DFT results

At the PBEsol level, HfN$_4$Si$_2$ in Cc shows an average volume per atom of 10.7 Å^3/atom. At the rev-vdW-DF2 level, ordered WSe$_{0.75}$Te$_{1.25}$ in P3m1 (+1.6% (0001) biaxial strain) shows a length of lattice vector a of 3.501 Å, a c-axis lattice parameter of 27.22 Å, a mass density of 9.251 g cm⁻³, a ⟨d$_{NN}$⟩ of 2.657 Å, a smallest first-neighbour distance of tungsten of 2.579 Å and a first-shell W bond distance (max.) of 2.740 Å. At the CHGNet 0.3.0 (machine-learned potential) level, diamond cubic Si in Fd-3m (at 3 GPa) shows an average volume per atom of 19.9 Å^3/atom. In experiments on Si (Fd-3m) at ambient pressure, the volume is 20.02 Å³/atom (diffraction). At the HSE03 level, Au$_2$Br$_2$ClNa in P3m1 shows a calculated E$_g$^dir of 0.830 eV. According to WC, Al$_4$Co$_2$MnNi in Cmmm (Cmmm-ordered, unlike-pair fraction 43%) has a magnetic moment per atom of 0.11 Bohr magnetons per atom. At the PBEsol level, BGaN$_2$ in P3m1 shows a minimum optical phonon frequency ω$_{min}$ at the Γ point (imaginary modes negative) of 259.3 1/cm, a one-third of the trace of the high-frequency dielectric tensor of 5.460, a polarization-averaged long-wavelength refractive index of 2.337 and a birefringence (n$_e$ − n$_o$) of 0.085. According to PBE, ordered Ge$_{0.625}$Si$_{0.375}$ in P3m1 (under 1.5 GPa pressure) has a calculated energy band gap of 0.39 eV. At the RPBE level, a sheet of VSTe shows a magnetic moment per atom of 0.39 Bohr magnetons per atom. According to PBE+U, Fe$_6$InO$_8$ in Fm$\bar{3}$m has a ΔE$_f$ of -1.48 eV per atom. At the r2SCAN level, As$_2$GaIn$_6$P$_5$ in I4mm (+2.4% (001) biaxial strain) shows a length of lattice vector a of 3.958 Å, a c-axis lattice parameter of 38.32 Å, a mass density of 5.883 g cm⁻³, a ⟨d$_{NN}$⟩ of 2.658 Å, a smallest first-neighbour distance of phosphorus of 2.485 Å and a first-shell P bond distance (max.) of 3.044 Å. According to r2SCAN, HfNbSi$_4$Ti$_2$ in Pmmm (ε$_{biax}$ = +2.4% in the (001) plane, all other strains zero) has an electronic DOS in a window of about ±0.2 eV centered on the Fermi energy of 0.554 states/eV per atom, an elastic strain energy of 14.99 meV/atom and an average in-plane normal stress (+ tensile, − compressive) of 6.114 GPa. According to rSCAN, CaMnN$_2$ in P6$_3$/mmc has a largest atomic spin magnetic moment of 3.040 μB. At the PET-OMat-S (machine-learned potential) level, InO$_6$RbTi$_2$ in I$\bar{4}$2m (under 4 GPa pressure) shows an average volume per atom of 11.7 Å^3/atom. At the r²SCAN+SOC level, ScSbTe3 in P3m1 shows a m$_h$* (harmonic average over directions) of 0.816 m_e. At the PET-MAD-S 1.6 (machine-learned potential) level, ordered ScTa$_{0.5}$Nb$_{0.5}$N$_2$ in P3m1 (under 10 GPa pressure) shows an average volume per atom of 10.4 Å^3/atom. At the SevenNet-0 (machine-learned potential) level, Ag$_2$TaW in Imm2 (under 3 GPa pressure) (remark: doubtful: it relaxed to a cell whose proportions differ from the given one's by over 8%) shows an average volume per atom of 16.8 Å^3/atom. According to MACE-MPA-0 (machine-learned potential), Ta2CrC3 in Immm has a ΔE$_f$ of -0.38 eV per atom. According to PBEsol, Hf$_3$Nb in Pmm2 (using the Hf$_3$Zr cell parameters) has a calculated energy band gap of 0.00 eV. Experiment gives unstrained Hf0.75Nb0.25 (alloy) a band gap of 0 eV (a metal, no gap). At the PBEsol level, ClLiO$_3$ in P2$_1$/m (remark: doubtful) shows an effective mass of electrons of 3.45 m_e. At the r²SCAN+rVV10 level, ordered W$_{0.25}$Mo$_{0.75}$SSe in P3m1 (+3% axial strain in the [11$\bar{2}$0] direction) shows a calculated energy band gap of 0.53 eV. According to GFN1-xTB (tight binding), NbO$_8$Ti$_3$ in P2/m (+1.5% shear, axes [010] and [001]) has a calculated energy band gap of 0.00 eV. At the PBE+D3(BJ) level, Br$_4$InLi in P3m1 shows a mass density of 4.799 g cm⁻³, a ⟨d$_{NN}$⟩ of 2.762 Å, a length of lattice vector a of 4.014 Å, a c-axis lattice parameter of 10.94 Å and an average distance from the Li site to its 6 nearest neighbors of 2.719 Å. According to GFN1-xTB (tight binding), CoGeNi$_3$Si$_3$ in Pm (remark: doubtful: it relaxed to a cell whose proportions differ from the given one's by over 8%) has a minimum optical phonon frequency ω$_{min}$ at the Γ point (imaginary modes negative) of 96.72 1/cm. According to PBE, Ge$_9$Pb in Imm2 has an average volume per atom of 25.6 Å^3/atom. According to PBE, MoTi in Cmmm (+0.5% axial strain in the [010] direction) has an average volume per atom of 16.0 Å^3/atom. According to PBE+D3, Al3PAs2 in Imm2 has a ΔE$_f$ of -0.55 eV per atom. At the PBEsol level, a two-dimensional (2D) nanosheet of Br$_2$GeLa$_2$ (strained +1.6% along both in-plane axes) shows an elastic strain energy of 3.677 meV/atom and an average in-plane stress (tensile positive) of 1.138 N/m. At the LDA (VWN) level, IrTe$_2$ in P$\bar{3}$m1 (remark: doubtful) shows an average Fermi velocity of 5.873 10⁵ m/s. At the r2SCAN level, ordered In$_{0.2}$Ga$_{0.2}$Al$_{0.6}$N in R3m (-2% (0001) biaxial strain) shows an effective mass of electrons of 0.28 m_e. At the PBE+D3(BJ) level, Ag$_2$AsKO$_4$ in I$\bar{4}$2m (remark: doubtful: it includes the strain energy of another functional's geometry) shows a ΔE$_f$ of -0.98 eV per atom. According to PBE, HfS$_4$W in P$\bar{3}$m1 (using the WMoS$_4$ cell parameters) has an electronic DOS in a window of about ±0.4 eV centered on the Fermi energy of 0.160 states/eV per atom. According to PBEsol, L10 MnPt (ε$_{biax}$ = +1% in the (110) plane, all other strains zero) (remark: not the ground state) has a ⟨d$_{NN}$⟩ of 2.695 Å, a smallest first-neighbour distance of manganese of 2.695 Å and a first-shell Mn bond distance (max.) of 2.879 Å.